DFT results

| Crystal | Space group | Case | expt. | Method | Remark | Average volume per atom [Å3/atom] |
|---|---|---|---|---|---|---|
| Cs2PuBr3Cl3 | P1 | - | - | DFT (PBEsol) | - | 34.0 |
| IrPdHf2 | Fm-3m | - | - | vdW-DF2 | - | 19.1 |
| Ca$_{2}$Cl$_{5}$Rb | No. 71 | under 1.5 GPa | - | r2SCAN meta-GGA | - | 25.9 |
| rhombohedral perovskite lanthanum gallate | - | - | volume = 11.91 Å³/atom (diffraction) | DFT-LDA | - | 11.3 |
| AuC$_{4}$CsN$_{4}$Rb$_{2}$ | No. 9 | - | - | vdW-DF-C09 | doubtful: the cell isn't fully relaxed | 21.7 |
| Al$_{2}$BiO$_{8}$Sb | No. 71 | - | - | r2SCAN meta-GGA | - | 10.7 |
| CdMgS$_{5}$Zn$_{3}$ | No. 160 | - | - | PET-OMat-S+D3(BJ) (machine-learned potential) | - | 21.1 |
| Ag$_{2}$CS$_{3}$ | No. 11 | - | - | r2SCAN+D3(BJ) | - | 20.0 |